Compound  Space group  System  Functional  Remark  Result  expt.
Tl2ZnICl3  P21  -  AM05  -  mh* (harmonic average over directions) 1.549 m_0; arithmetic mean of the Voigt and Reuss shear moduli 3.82 GPa; isotropic Young's modulus in the Voigt–Reuss–Hill (VRH) scheme 10.54 GPa; highest zone-center phonon frequency of the computed cell 300.5 cm^-1; ΔH_mix relative to Tl2ZnI4 (P21) and Tl2ZnCl4 (P21) 14.54 meV per atom; ν_VRH 0.378  -
RuCoSi2  No. 4  (001) surface plane, 13.7 Å thick  r2SCAN meta-GGA  doubtful  work function Φ 4.5 eV  -
CuPt-ordered InAs0.5Sb0.5  No. 160  (11-20) surface plane, 6.7 Å thick  WC  -  surface energy γ 0.5 J/m2  -
NaCl-type HfC  -  (001) surface plane, 11.6 Å thick  DFT-LDA  doubtful: it includes the strain energy of another functional's geometry  surface energy γ 2.1 J/m2  HfC (phase not stated): mean surface energy 1.825 J/m² (1773 K, multiphase equilibrium)
Ta2Se  No. 129  -  r2SCAN+D3(BJ)  -  lattice constant a 3.366 Å; unit cell dimension c 9.925 Å  a = 3.375, c = 9.832 Å (diffraction)
CsCl-type LiAg  No. 221  (110) surface plane, 6.7 Å thick  revPBE  doubtful: it includes the strain energy of another functional's geometry  surface energy γ 0.5 J/m2  -
quartz (SiO2)  No. 152  neutral O vacancy, 27-atom supercell, Si-rich conditions  PBE+D4  -  ΔEf 1.1 eV  -
YBi2SbS6  No. 8  free-standing 2D crystal, 2-layer  HSE06@PBE  doubtful  ionization potential (IP) 6.0 eV  -
ordered Sb2S1.5Te1.5  -  free-standing 2D crystal  r2SCAN meta-GGA  doubtful  electron affinity 4.1 eV  -
Be2Zn2Se3Te  No. 25  -  DFT (PBE)  doubtful  mh* (harmonic average over directions) 0.454 m_0  -
Al4Hf2C5  No. 12  -  LAK  -  density of electronic states g(E) within roughly 0.4 eV on either side of the Fermi level 0.128 states/eV per atom  -
CoMoGe2  No. 4  (100) surface plane, 14.5 Å thick  DFT (PBE)  -  work function Φ 4.7 eV  -
TiSiO4  No. 31  (100) surface plane, 8.4 Å thick  DFT-LDA  -  electron affinity 4.4 eV  -
wurtzite AlSb  -  (11-20) surface plane, 13.0 Å thick  r2SCAN meta-GGA  -  average nearest-neighbour interatomic distance 2.654 Å; film thickness (nucleus to nucleus) 11.36 Å; smallest interatomic separation 2.623 Å  -
ilmenite-type ZnSnO3  R-3  (0001) surface, 4.7 Å film  PET-OMAD-S (machine-learned potential)  -  surface energy γ 0.4 J/m2  -
orthorhombic PdSi  -  (100) surface plane, 11.1 Å thick  DFT (PBEsol)  -  work function Φ 4.9 eV  -
Sc3BiO6  No. 146  neutral Sc-on-Bi antisite defect, 40 atoms per supercell, pure elements as reference  DFT (PBE)  doubtful: it includes the strain energy of another functional's geometry  ΔEf -5.9 eV  -
RuPt4  -  (001) film, about 14 Å thick ({110} on the underlying cubic axes), with Ni for the outermost Pt  revPBE  -  calculated Eg 0.0 eV  -
Li3GdAg4  No. 229  -  DFT (PBEsol)  -  calculated Eg 0.0 eV  -
Pt3NiSi4  Pm  Ge substituting for Si (next to 2 Ni and 4 Pt), 1 in 16  DFT (PBE)  -  density of electronic states g(E) within roughly 0.4 eV on either side of the Fermi level 0.283 states/eV per atom  -
Mg3H4Se5  No. 164  neutral H vacancy (site 2 of 2), 36 atoms per supercell, pure elements as reference  PBE+D3(BJ)  -  ΔEf 0.9 eV  -
AlN  -  film with its surfaces parallel to the (001) planes, t ≈ 10 Å, outermost Al atoms replaced with B  DFT-LDA  -  work function Φ 7.4 eV  -
Cd2PI  P3m1  neutral P vacancy, 36-atom cell  DFT (PBEsol)  -  mean outward displacement of first-shell atoms from the defect site -0.367 Å; largest atomic shift in the host crystal 2.501 Å  -
InGaSeS  -  free-standing 2D crystal  r2SCAN meta-GGA  doubtful  ionization potential (IP) 6.5 eV  -
ordered Mg0.5Zn0.5O  No. 160  neutral O interstitial, 28 atoms per supercell, pure elements as reference  DFT-LDA  doubtful: it includes the strain energy of another functional's geometry  ΔEf 0.9 eV  -
W3MoS8  Pmm2  Br substituting for S (site 2 of 4), 1 in 16  PW91  doubtful: it includes the strain energy of another functional's geometry  substitutional energy 2.0 eV  -
GeHf4SnN8  No. 6  -  PET-OMat-S+D3(BJ) (machine-learned potential)  -  formation energy per atom -1.1 eV atom⁻¹  -
Al6P2AsSb3  Pmm2  Ru substituting for Al (site 5 of 6), 1 in 24  DFT (PBEsol)  -  largest atomic spin magnetic moment 0.428 Bohr magnetons  -
Fe2As  No. 129  Mn-for-Fe substitution (12-fold site), on 1 of 16 sublattice sites  DFT (PBEsol)  -  density of electronic states g(E) within roughly 0.4 eV on either side of the Fermi level 1.008 states/eV per atom; spin polarization around the Fermi energy -51.49 %; total spin magnetic moment of the cell 26.21 Bohr magnetons; largest atomic spin magnetic moment 2.149 Bohr magnetons  -
TiCoSi  No. 62  (100) surface plane, 6.1 Å thick  DFT (PBE)  -  density of electronic states g(E) within roughly 0.2 eV on either side of the Fermi level 0.934 states/eV per atom  -
CuCrSe2  No. 160  (11-20) surface plane, 5.5 Å thick  r2SCAN meta-GGA  doubtful: it includes the strain energy of another functional's geometry  surface energy γ 0.6 J/m2  -
ordered Mg0.5Zn0.5Se  No. 186  (10-10) surface plane, 7.2 Å thick  CHGNet 0.3.0 (machine-learned potential)  -  surface energy γ 0.3 J/m2  -